First-principles data

When MnNaAs (P4/nmm) is measured, the ordered moment is 4.01 μB (powder, for Mn, 14 K, neutron diffraction). With HSEsol, we obtain for tetragonal MnNaAs (P4/nmm, tetragonal) a calculated minimum direct band gap of 1.836 eV and a highest spin moment of any atom of 4.081 μB.
With PW91, we obtain for trigonal AlGaCu2O4 (P-3m1, trigonal) ((0001) plane strained biaxially by -1.2%) a calculated minimum direct band gap of 2.210 eV.
Experiment gives TaYO4 (C2/c) at ambient pressure an optical gap of 5.0 eV (single crystal, absorption edge from Tauc plots of polarized transmittance). Calculations on M'-TaYO4 (P2/c, monoclinic) (P = 5 GPa) with BLYP yield a calculated minimum direct band gap of 4.276 eV.
Experiment gives Ge2SSe (alloy, Pnma) a smallest direct gap of 1.38 eV (polarised absorption and photoreflectance). With HSE06@PBE, we obtain for monoclinic Ge2SSe (Pm, monoclinic) a calculated minimum direct band gap of 1.568 eV.
When unstrained ZnS (2H, P63mc) is measured, the band gap is 3.91 eV (2 K, gap at Gamma). With HSE06@PBE, we obtain for wurtzite ZnS ((0001) plane strained biaxially by -2%) a calculated minimum direct band gap of 3.238 eV.
With HSE06, we obtain for tetragonal RbCsBr2 (P4/mmm, tetragonal) (in the unit cell of CsRbCl2) a calculated minimum direct band gap of 5.837 eV.
Calculations on rhombohedral CdMgTe2 (R3m, rhombohedral) (+1.5% biaxial (0001) strain at constant perpendicular cell length) with HSE06 yield a calculated minimum direct band gap of 2.065 eV.
With PBEsol, we obtain for GeSnSSe (R3m) a calculated minimum direct band gap of 0.167 eV.
Calculations on tetragonal ScAsO4 (I-4, tetragonal) (in the unit cell of ScPO4) with PBE0 yield a calculated minimum direct band gap of 7.202 eV.
With HSE06@PBE, we obtain for monoclinic PtHfS4 (P2/m, monoclinic) ((100) plane strained biaxially by -3.6%) a calculated minimum direct band gap of 1.650 eV.
Calculations on Cd3HgS4 (P3m1) with PBE+D3(BJ) yield a calculated minimum direct band gap of 0.620 eV.
Calculations on orthorhombic Al2InYN4 (Pmm2, orthorhombic) with PBEsol0 yield a calculated minimum direct band gap of 3.132 eV.